* YHg (space group Pm-3m, No. 221): r2SCAN meta-GGA volume 26 Å³/atom; vs expt.: volume 24.96 Å³/atom (diffraction)